First-principles data

crystal; space group; case; method; atomic volume [Å3/atom]; experimental value
Ti5Si4; Pnma, #62; -; DFT-r2SCAN; 15; -
AgCuS (copper silver sulfide); Cmcm, #63; -; DFT-r2SCAN; 18; volume 18.00 Å³/atom (diffraction)
ZrSnO4; I41/a, #88; -; r2SCAN+rVV10; 11; -
BaTiTeO6; P-31c, #163; -; DFT-r2SCAN; 15; -
Gd4Si3S12; P21/c, #14; -; DFT-r2SCAN; 24; volume 22.93 Å³/atom (diffraction)
YCo4B; P6/mmm, #191; -; DFT-r2SCAN; 12; volume 12.54 Å³/atom (diffraction)
Cu3Ni4GeV16O48; C2, #5; -; DFT-r2SCAN; 13; -
pyrochlore gadolinium ruthenate; -; -; DFT-r2SCAN; 12; -
Y16Hf4N20Cl; P1, #1; no spin; DFT-r2SCAN; 14; -
ZrSe2S; P21/m, #11; -; r2SCAN+rVV10; 23; -
Zr3PtC; Pnma, #62; -; DFT-r2SCAN; 18; -
NaLiZnTe2; P3m1; -; r2SCAN+rVV10; 26; -
orthorhombic chromium monoarsenide; -; no spin; r2SCAN+rVV10; 14; CrAs (Pnma): volume 15.57 Å³/atom (diffraction)
Ti5Fe3; P4/mmm, #123; -; DFT-r2SCAN; 14; -
Zn2GeSiP4; I-4, #82; -; DFT-HSE06; 20; -
SmCuPb; P63mc, #186; -; DFT-r2SCAN; 23; -
Y7InV8O32; I-4, #82; -; DFT-r2SCAN; 12; -
Hg8Cd7TaTe8S8; P1, #1; -; r2SCAN+rVV10; 30; -
SrPbCdO4; P2/m, #10; -; DFT-HSE06; 14; -
PaTc2Al; Fm-3m; -; DFT-r2SCAN; 17; -
Co5Ga3; Cmmm; -; DFT-r2SCAN; 12; -
Cd4Se3S; Pmn21, #31; -; r2SCAN+rVV10; 28; -
NiZr3N3; P4/mmm, #123; -; DFT-r2SCAN; 12; -
Y3Ni6Ge2; Im-3m; -; DFT-r2SCAN; 16; -